formula & space group & case & theory & remark & result & measured \\
\hline
beta-MgMoO4 & C2/m & Sn substituting for Mg (site 2 of 2), 1 in 8 & HSE06 hybrid DFT & - & theoretical max. energy gap near E$_{F}$ 3.459 eV; theoretical energy separation between the highest filled and lowest empty states 3.459 eV & MgMoO4 (C2/m): optical gap = 4.97 eV (the energy at which the edge's Urbach tails converge, from 100 to 500 K, by optical absorption, on a single crystal) \\
V$_{9}$Te$_{8}$ & P1, triclinic & molybdenum on the vanadium site (site 1 of 9), 1 in 18 & DFT-LDA & - & DOS near E$_{F}$ (about ±0.4 eV) 0.706 states/eV per atom & - \\
La$_{2}$Ir$_{4}$GaSi$_{3}$ & P-4m2, tetragonal & neutral silicon vacancy (5-fold site), 30-atom cell & r²SCAN+SOC & - & DOS near E$_{F}$ (about ±0.4 eV) 0.457 states/eV per atom & - \\
HfNb$_{2}$Mo$_{3}$N$_{6}$ & P312, trigonal & tantalum on the niobium site (site 2 of 2), 1 in 6 & SevenNet-l3i5 (machine-learned potential) & - & substitution energy E$_{sub}$ -0.12 eV & - \\
YNiGe & Pnma & - & DFT-LDA & - & DOS near E$_{F}$ (about ±0.4 eV) 0.594 states/eV per atom & - \\
TiNiGe & P-62m, hexagonal & - & PET-OMat-S (machine-learned potential) & - & C44 96.99 GPa; ν$_{H}$ 0.300 & - \\
Hf3Zr2N4 & C2/m & C substituting for N (next to 5 Hf and 1 Zr), 8.33% C & HSE06 hybrid DFT & - & DOS near E$_{F}$ (about ±0.4 eV) 0.320 states/eV per atom & - \\
Nb$_{2}$Mn$_{3}$Pd & P6$_{3}$/mmc, hexagonal & - & r2SCAN meta-GGA & - & DOS near E$_{F}$ (about ±0.4 eV) 0.882 states/eV per atom & - \\
AgInBi & Immm, orthorhombic & - & r²SCAN+SOC & doubtful: it includes the strain energy of another functional's geometry & E$_{form}$ 0.07 eV atom⁻¹ & - \\
BaSrGa$_{2}$Al$_{2}$ & P4mm, tetragonal & neutral gallium vacancy (site 2 of 2), 24-atom cell, from the pure elements & DFT-LDA & doubtful: it includes the strain energy of another functional's geometry & formation energy E$_{f}$ 1.82 eV & - \\
CuAl11 & C2/m & (100) surface, 21.7 Å film & N12 & - & DOS near E$_{F}$ (about ±0.2 eV) 0.387 states/eV per atom & - \\
Cu$_{2}$ZrTe$_{3}$ & C2/m, monoclinic & - & DFT-LDA & - & DOS near E$_{F}$ (about ±0.4 eV) 0.124 states/eV per atom & - \\
ZrTi$_{4}$ & I4/m, tetragonal & (001) surface, 8.3 Å film & HSE06 hybrid DFT & - & DOS near E$_{F}$ (about ±0.2 eV) 1.206 states/eV per atom & - \\
L21 ScNi$_{2}$Ga & - & - & PET-OMat-S (machine-learned potential) & - & volume per atom 13.8 A^3/atom & volume = 13.67 Å³/atom (diffraction) \\
Ni$_{3}$Al & Pmmn, orthorhombic & (100) surface, 4.0 Å film & HSE12s & - & DOS near E$_{F}$ (about ±0.2 eV) 0.398 states/eV per atom & - \\
VMoO$_{5}$ & P4/n, tetragonal & - & r2SCAN meta-GGA & - & DOS near E$_{F}$ (about ±0.4 eV) 0.032 states/eV per atom; electron spin polarization in an energy window around E$_{F}$ 55.43 %; maximum local spin moment 0.720 μ_B & ordered moment = 0.41 μB (for V, 2 K, neutron powder diffraction) \\
RuPtNi$_{2}$Al$_{4}$ & P4mm, tetragonal & (110) surface, 6.4 Å film & r2SCAN meta-GGA & - & workfunction 4.80 eV & - \\
Sr$_{6}$HfO$_{8}$ & Fm-3m, cubic & bromine on the oxygen site (6-fold site), 12.5% Br & SCAN+rVV10 & - & total magnetization of the cell 1 μ_B; maximum local spin moment 0.025 μ_B & - \\
thortveitite-type In$_{2}$Ge$_{2}$O$_{7}$ & C2/m, monoclinic & boron on the germanium site, 1 in 6 & HSE06 hybrid DFT & - & theoretical max. energy gap near E$_{F}$ 2.465 eV; theoretical energy separation between the highest filled and lowest empty states 2.465 eV; total magnetization of the cell 1 μ_B; maximum local spin moment 0.409 μ_B & undoped In2Ge2O7 (C2/m): band gap = 4.43 eV \\
RbHS & P2$_{1}$/m, monoclinic & - & GW (G0W0@r²SCAN) & - & theoretical band gap 5.52 eV & - \\
Hf$_{4}$SbAsP$_{2}$ & P-6m2, hexagonal & - & PET-OMAD-S (machine-learned potential) & - & C44 123.8 GPa; ν$_{H}$ 0.255; v$_{L}$ (polycrystal) 4.705 km/s; transverse elastic wave velocity in the polycrystal 2.697 km/s; θ$_{D}$^el 333.3 K & - \\
ZrTiSnS$_{6}$ & - & neutral tin-on-titanium antisite in a sheet, 36-atom cell & DFT (PBEsol) & - & vertical height h between the lowest and highest atoms 2.965 Å; mean radial shift ⟨Δr⟩ of the defect's first neighbours (negative if inward) 0.117 Å; maximum host-atom displacement 0.146 Å & - \\
Co$_{6}$BSn$_{2}$ & Fm-3m, cubic & (111) surface, 4.3 Å film & r²SCAN+rVV10 & doubtful: it includes the strain energy of another functional's geometry & surface formation energy 1.56 J m-2 & - \\
AgIn$_{4}$ & I4/m, tetragonal & - & optB86b-vdW & - & DOS near E$_{F}$ (about ±0.2 eV) 0.464 states/eV per atom & - \\